Calculated properties

| Formula | Symmetry | Case | Method | Remark | Result | experiment |
|---|---|---|---|---|---|---|
| ordered Hf₃Zr₀.₅Ti₀.₅N | I4/mmm | - | GGA-PBEsol | - | V/N 17.5 Å³ per atom | - |
| MgVO3 | Cmcm | -3% biaxial strain in the (010) plane | GGA-PBEsol | - | 589 nm reflectivity 8.297 %; refractive index at 589 nm 1.743; extinction coefficient κ (λ = 589 nm) 0.281; refractive index at 193 nm 2.030 | - |
| VMo₃ | Fm3̄m | pressure: 5 GPa | r²SCAN | - | density of states N(E) averaged over approximately EF ± 0.2 eV 0.500 states/eV per atom; Fermi velocity averaged over the Fermi surface 6.840 10⁵ m/s; Voigt–Reuss–Hill shear modulus 114.7 GPa; Hill-averaged Young's modulus 302.2 GPa; elastic tensor component C11 490.7 GPa; elastic tensor component C12 169.3 GPa | - |
| YCuZnGa₂ | I4mm | - | r²SCAN | - | mass per unit volume 6.816 g/cc; ⟨dNN⟩ 2.531 angstrom; cell length a 4.082 angstrom; unit cell dimension c 10.45 angstrom; mean Ga-site bond distance (CN = 8) 2.692 angstrom | - |
| EuMgBi₂ | I4/mmm | - | SevenNet-0 (machine-learned potential) | without LO-TO splitting | maximum zone-center phonon frequency (no LO-TO splitting) 196 cm⁻¹ | - |
| Ta₇Ru | I4/mmm | - | HSE | without LO-TO splitting | maximum zone-center phonon frequency (no LO-TO splitting) 193 cm⁻¹ | - |
| GaSeBr₇ | Pc | uniaxial [100] strain of +2% | SevenNet-l3i5+D3(BJ) (machine-learned potential) | - | V/N 33.7 Å³ per atom | unstrained GaSeBr7 (Pc): volume 33.69 Å³/atom (208 K, diffraction) |
| Sc3RuCoAl3Ga | Pm | Pm order with 67% unlike pairs | PET-OMat-S (machine-learned potential) | - | V/N 16.9 Å³ per atom | - |
| Ga₆N₂P₃As | P3m1 | shear strain of +4.5% between the [11̄00] and [0001] directions | HSE | - | calculated band gap 0.00 eV | - |
| Sr₃Hg₂P₄ | C2/m | - | vdW-DF3-opt2 | - | heat of formation -0.76 eV atom⁻¹ | - |
| HfTi₂VO₈ | C222 | -0.8% (100) biaxial strain | GGA-PBEsol | - | calculated band gap 0.00 eV | - |
| MgSn₃S₄ | R3̄m | - | vdW-DF2 | - | heat of formation -0.81 eV atom⁻¹ | - |